Simulation summary

2H-ZnSe | r2SCANh | volume 22.8 Å³ per atom [observed: volume = 22.39 Å³/atom (diffraction)]
SrCa2Mn6N6 in R-3 | r2SCAN+rVV10 | volume 12.9 Å³ per atom
cubic RbCdCl3 in Pm-3m | r2SCAN | volume 28.3 Å³ per atom [observed: RbCdCl3 (Pnma): volume = 26.90 Å³/atom (diffraction)]
lithium cobalt arsenate in I-42d | r2SCAN+U | volume 9.9 Å³ per atom
LaIr3Si2 in P6/mmm | PBE | volume 17.0 Å³ per atom
NbIBr$_3$ in P$\bar{1}$ | r2SCAN+D4 | volume 31.7 Å³ per atom
MgSn2F6 in P21/c | r2SCAN | volume 19.1 Å³ per atom
LiMg6NiO8 in P4/mmm | r2SCAN | volume 9.1 Å³ per atom
SrSiN$_2$ in P2$_1$2$_1$2$_1$ | r2SCAN | volume 13.4 Å³ per atom [observed: SrSiN2 (P21/c): volume = 13.71 Å³/atom (150 K, diffraction)]
Ag3MnO4 in P-43n | r2SCAN+U | volume 13.9 Å³ per atom
BaAgSb in P63/mmc | r2SCAN+rVV10 | volume 31.2 Å³ per atom [observed: volume = 30.99 Å³/atom (diffraction)]
SnP in P6$_3$/mmc | optB86b-vdW | volume 26.9 Å³ per atom